First-principles data

Within HSEsol, the (010) surface of NbRhNi (Amm2) (5.4 Å film) is found to have a calculated band gap of 0.0 eV.
SnAlIr2Fe12 (#10) was studied in DFT-PBEsol, where its calculated band gap equals 0.0 eV.
GaY3La2Se4 (#8) was studied in DFT-PBEsol, where its calculated band gap equals 0.0 eV.
Within SOGGA, the Sn4CuCo(11-20) surface (#166) (4.4 Å slab) is found to have a calculated band gap of 0.0 eV.
the AlAgSr2(010) surface (#11) (9.3 Å slab) was studied in r2SCAN+D3(BJ)-ATM, where its calculated band gap equals 0.0 eV.
Within hybrid DFT (HSE06), the Y4Ge2N(001) surface (#139) (15.1 Å slab) is found to have a calculated band gap of 0.0 eV.
The (100) surface of La3Cu2Zn7 (C2/m) (4.4 Å film) was studied in HSE12s, where its calculated band gap equals 0.0 eV.
Within DFT (r2SCAN), Co2Zr3Ge4 (C2/m) is found to have a calculated band gap of 0.0 eV.
Within hybrid DFT (HSE06), magnesium gallate (#160) is found to have a calculated band gap of 4.4 eV.
lithium cyanamide (#139) was studied in DFT (LDA), where its calculated band gap equals 3.4 eV.
Within LDA+U, the V2ZrCaO8(100) surface (#119) (10.5 Å slab) is found to have a calculated band gap of 2.7 eV.
the Y4N2STe2(110) surface (#12) (11.1 Å slab) was studied in hybrid DFT (HSE06), where its calculated band gap equals 2.3 eV.
Within DFT-PBEsol, RhFe5 (#12) is found to have a calculated band gap of 0.0 eV.
AlBNSb (P3m1) was studied in hybrid DFT (HSE06), where its calculated band gap equals 0.0 eV.
Within hybrid DFT (HSE06), the AuCs5Br4(100) surface (#139) (10.2 Å slab) is found to have a calculated band gap of 3.2 eV.
In experiments on bulk CuWO4 (triclinic, wolframite-related, P-1), the band gap is 2.3 eV (300 K, optical absorption). the triclinic copper tungstate(110) surface (10.3 Å slab) was studied in DFT (LDA) (remark: not the ground state), where its calculated band gap equals 0.0 eV.
the HgTl2SiTe4(001) surface (#121) (17.5 Å slab) was studied in TASK, where its calculated band gap equals 0.0 eV.
the PbZrO4(110) surface (#109) (4.9 Å slab) was studied in r2SCAN+rVV10, where its calculated band gap equals 1.8 eV.
the Al5Cu4Rh(110) surface (#83) (13.9 Å slab) was studied in hybrid DFT (HSE06), where its calculated band gap equals 0.0 eV.
the InCuSc(10-10) surface (#189) (12.7 Å slab) was studied in r2SCAN+SOC, where its calculated band gap equals 0.0 eV.
Experimentally, bulk TiCo (Pm-3m) has a band gap of 0 eV (a metal, no gap). The (010) surface of TiCo (Pnma) (6.1 Å film) was studied in hybrid DFT (HSE06), where its calculated band gap equals 0.0 eV.
Within hybrid DFT (HSE06), the TaZrCrC3(010) surface (#44) (8.9 Å slab) is found to have a calculated band gap of 0.0 eV.
Measurements on bulk AlAu (monoclinic B31, P21/m) find a band gap of 0 eV (metallic, no gap). the AlAu(001) surface (#129) (10.5 Å slab) was studied in vdW-DF-cx, where its calculated band gap equals 0.0 eV.
Within v2-sregTM, the La2MgO4(110) surface (#64) (5.0 Å slab) is found to have a calculated band gap of 3.0 eV.
the Al3PAs2(110) surface (#36) (11.9 Å slab) was studied in TASK, where its calculated band gap equals 2.6 eV.
the ZnIr6Ti5(001) surface (#71) (6.2 Å slab) was studied in hybrid DFT (HSE06), where its calculated band gap equals 0.0 eV.
Within vdW-DF-cx, the (100) surface of Y2Rh2Zn (Immm) (10.2 Å film) is found to have a calculated band gap of 0.0 eV.
Pt6SiGe (#121) was studied in HSE12s, where its calculated band gap equals 0.0 eV.
Within HSE12, the Mo2VTiN4(11-20) surface (#187) (4.2 Å slab) is found to have a calculated band gap of 0.0 eV.
A film, in (100) orientation, of IrLa2Ge (approximately 11 Å thick, indexed in the unit cell of the ordered structure) was studied in hybrid DFT (HSE06), where its calculated band gap equals 0.0 eV.
Within DFT (LDA), GaAlMgTe4 (#5) is found to have a calculated band gap of 1.5 eV.
Within mTASK, the YAsSe(010) surface (#62) (9.6 Å slab) is found to have a calculated band gap of 0.0 eV.